| Compound | Space group | System | Method | Remark | Result | expt. |
|---|---|---|---|---|---|---|
| HfZr2Al | P4/mmm | - | rVV10 | - | lowest optical-branch frequency at the BZ center (negative for an imaginary mode) 142.1 1/cm | - |
| Zr-Au-Al compound ZrAu<sub>6</sub>Al | No. 123 | - | MACE-MPA-0 (machine-learned potential) | - | formation energy -0.2 eV atom⁻¹ | - |
| barium technetium nitride BaTcN<sub>3</sub> | No. 63 | - | MS-PBEl | - | atomic volume 16 Å^3/atom | - |
| LaRu2Si2N | I4/mmm | -3% uniaxial strain along [110] | r2SCAN | - | lowest optical-branch frequency at the BZ center (negative for an imaginary mode) 79.29 1/cm | - |
| Y-La-Al compound Y<sub>4</sub>LaAl<sub>5</sub> | No. 123 | - | PBEsol | - | atomic volume 23 Å^3/atom | - |
| nickel germanide Ni<sub>5</sub>Ge | No. 10 | - | r2SCAN | doubtful: the cells may be in different spin or electronic states, so their differences needn't come from the stated change | magnetic moment per atom 0.4 μB/atom | - |
| α-As<sub>2</sub>Te<sub>3</sub> | - | under biaxial strain of +1% in the (001) plane | SCAN+rVV10 | - | atomic volume 29 Å^3/atom | unstrained As2Te3 (C2/m): volume 28.25 Å³/atom (diffraction) |
| Y-In-Zn compound Y<sub>4</sub>InZn | No. 123 | lattice parameters set to Y<sub>4</sub>AuZn values | HSE06 | - | lowest optical-branch frequency at the BZ center (negative for an imaginary mode) 67.59 1/cm | - |
| magnesium zinc oxide Mg<sub>3</sub>ZnO<sub>4</sub> | No. 47 | - | SevenNet-0 (machine-learned potential) | - | atomic volume 10 Å^3/atom | - |
| GaInCdSiO<sub>6</sub> | No. 146 | - | optB88-vdW | - | hole effective mass (harmonic mean over directions) 2.420 m₀; formation energy referenced to the R3 phases of CdIn<sub>2</sub>SiO<sub>6</sub> and CdGa<sub>2</sub>SiO<sub>6</sub> -17.97 meV per atom | - |
| MgZn2S3 | R3m | - | r2SCAN | - | atomic volume 21 Å^3/atom | - |
| CdRb<sub>2</sub>Cl<sub>2</sub>Br<sub>2</sub> | No. 139 | - | r2SCAN | - | ε(0) 8 | - |
| Mg<sub>2</sub>BN<sub>2</sub>Cl | No. 15 | - | LDA | - | mean high-frequency relative permittivity 3.388; directionally averaged long-wavelength refractive index 1.841 | - |
| cubic CdO2 | Pa-3 | -3.6% biaxial strain in the (110) plane | r2SCAN | without LO-TO splitting | highest phonon wavenumber at q = 0 (without LO–TO splitting) 891 1/cm | - |
| Lu-Ru-Ni compound Lu<sub>2</sub>RuNi<sub>3</sub> | No. 166 | under biaxial strain of -3.6% in the (10-10) plane | WC | - | D(E) averaged from about 0.2 eV below to about 0.2 eV above E<sub>F</sub> 0.886 states/eV per atom; E<sub>strain</sub> 32.96 meV per atom; average in-plane stress (σ<sub>xx</sub> + σ<sub>yy</sub>)/2 (tensile > 0) -10.78 GPa | - |
| Li-In-Cu compound LiInCu<sub>4</sub> | No. 216 | - | HSE06 | without LO-TO splitting | highest phonon wavenumber at q = 0 (without LO–TO splitting) 292 1/cm | - |
| AlGaB<sub>2</sub>N<sub>4</sub> | No. 38 | under biaxial strain of +1.6% in the (001) plane | r2SCAN | - | atomic volume 8 Å^3/atom | - |
| Nb-Ta-Mo compound Nb<sub>2</sub>TaMo<sub>2</sub> | No. 139 | - | PET-OMat-S (machine-learned potential) | - | atomic volume 17 Å^3/atom | - |
| magnesium zinc oxide MgZnO<sub>2</sub> | No. 115 | - | PBEsol | - | bulk modulus B 133 GPa | - |
| B2 AlRu | - | -3.6% [001] uniaxial strain | r²SCAN+SOC | - | ab-plane ρ × λ 6.029 10⁻¹⁶ Ω m²; ρλ product along [001] 5.101 10⁻¹⁶ Ω m²; E<sub>strain</sub> 14.74 meV per atom; uniaxial stress σ (positive in tension) -10.04 GPa | - |
| Pb2TeBr2 | R-3m | - | r²SCAN+rVV10 | - | effective mass of electrons 0.24 m₀ | - |
| Nb<sub>2</sub>Ta<sub>2</sub>CN | No. 156 | under biaxial strain of +2% in the (0001) plane | PBEsol | - | lowest optical-branch frequency at the BZ center (negative for an imaginary mode) 70.91 1/cm | - |
| gold aluminum sulfide AuAlS<sub>2</sub> | No. 15 | under biaxial strain of +0.75% in the (001) plane | rev-vdW-DF2 | - | calculated band gap E<sub>g</sub> 0.8 eV | - |
| SnGa<sub>2</sub>Si<sub>3</sub>O<sub>11</sub> | No. 1 | - | rVV10 | - | formation energy -2.3 eV atom⁻¹ | - |